Calculated properties

Calculations on ordered ZnSe₀.₇₅S₀.₂₅ [P4̄3m] with DFT-HSE06 yield a calculated least direct gap of 2.64 eV and a calculated band gap with spin-orbit coupling of 2.53 eV.
Calculations on triberyllium dinitride [Ia3̄] with DFT-HSE06 yield a calculated least direct gap of 4.57 eV. As measured, Be3N2 (Ia-3) has a band gap of 3.8 eV (film, ellipsometry).